Calculated properties

the study of doping limits (r2SCAN+rVV10, against HSE06's band edges) gives SnZnCuAgSe4 [No. 82] a Fermi-level limit for hole doping, measured upward from the top of the valence band of 0.17 eV and an n-type doping limit below the CBM of 0.29 eV.
the study of doping limits (r2SCAN+rVV10, against HSE06's band edges) gives Mg2Si [Fm-3m] an n-type doping limit below the CBM of -0.694 eV and a Fermi-level limit for hole doping, measured upward from the top of the valence band of -0.30 eV.
r2SCAN meta-GGA predicts that Ti6BN3 [No. 11] has a mass per unit volume of 4.96 g cm⁻³, a decomposition energy ΔEd (compound minus competing phases) of 98 meV/atom, a cohesive energy per atom of 6.22 eV/atom and a N(EF) of 0.48 per eV per atom.
r2SCAN+rVV10 predicts that AgSbSe [C2/m] has a magnetic moment of 0.0 μ_B/atom.
r2SCAN+rVV10, without spin-orbit coupling, over all directions gives Zn2CdTe2S [No. 36] a CBM effective mass of 0.13 mₑ.
r2SCAN meta-GGA gives the V47ZrN24 (111) surface [No. 8] a surface formation energy of 2.8 J/m2.
r2SCAN meta-GGA predicts that Be3Zr2Si [No. 69] has a mass per unit volume of 4.68 g cm⁻³, a decomposition energy ΔEd (compound minus competing phases) of 28 meV/atom, a cohesive energy per atom of 5.09 eV/atom and a N(EF) of 0.37 per eV per atom.
r2SCAN meta-GGA gives Ga4In2O9 [No. 165] a mass per unit volume of 6.77 g cm⁻³, a decomposition energy ΔEd (compound minus competing phases) of 49 meV/atom and a cohesive energy per atom of 4.71 eV/atom.
r2SCAN meta-GGA gives V64GeSi31C32 [No. 187] a mass per unit volume of 5.32 g cm⁻³, a decomposition energy ΔEd (compound minus competing phases) of 41 meV/atom, a cohesive energy per atom of 5.98 eV/atom and a N(EF) of 0.49 per eV per atom.
r2SCAN+rVV10 gives scandium pyrosilicate (Sc2Si2O7) [No. 14] a magnetic moment of 0.0 μ_B/atom.
HSE06 hybrid DFT gives ZrLaSbO6 [No. 149] a calculated band gap of 5.1 eV.
r2SCAN+U gives MoLuO4 [No. 15] an atomic volume of 12 Å³ per atom.
rev-vdW-DF2 predicts that Te2Se [No. 186] has a formation energy of 0.0 eV/atom.
r2SCAN meta-GGA gives ZrHf3N [No. 8] a K0 of 137 GPa.
G0W0 with spin-orbit coupling predicts that GaAl3N4 [Pm] has a calculated band gap of 5.5 eV. Experimentally, Al0.75Ga0.25N (alloy, wurtzite, P63mc) has a band gap of 5.25 eV (film, 300 K, deep-UV photoluminescence).
r2SCAN meta-GGA predicts that SrAs2S4 [No. 1] has an atomic volume of 26 Å³ per atom.
HSE06 hybrid DFT predicts that fergusonite gadolinium orthoniobate has a calculated lowest direct bandgap of 5.38 eV and a calculated band gap with SOC of 5.24 eV. Measurements on it find a band gap of 4.93 eV (monoclinic fergusonite, powder, UV-vis diffuse reflectance).
r2SCAN meta-GGA gives the (100) surface of Ti13O22 [Cmce] an electron work function of 3.3 eV.
r2SCAN meta-GGA predicts that MoNbB [No. 63] has a modulus of rigidity (G) of 137 GPa and a Young's modulus of 349 GPa.
r2SCAN meta-GGA predicts that the (001) surface of bismuth orthotantalate (BiTaO4) [No. 52] has a r2SCAN energy change on adsorption of H2 without dissociation of -0.08 eV.
r2SCAN+rVV10 predicts that Ba2ZnTeO6 [C2/m] has a K0 of 121 GPa. As measured, Ba2ZnTeO6 (12-layer polytype, R-3m) has a bulk modulus of 108 GPa (powder, synchrotron X-ray diffraction in a diamond anvil cell with neon).
r2SCAN meta-GGA predicts that Cu9NaGe4 [No. 140] has a K0 of 114 GPa.
r2SCAN+rVV10 gives UNiSb2 [P4/nmm] a magnetic moment of 0.0 μ_B/atom.
r2SCAN+rVV10 gives In2Hg2Sr [No. 139] a formation energy of -0.4 eV/atom.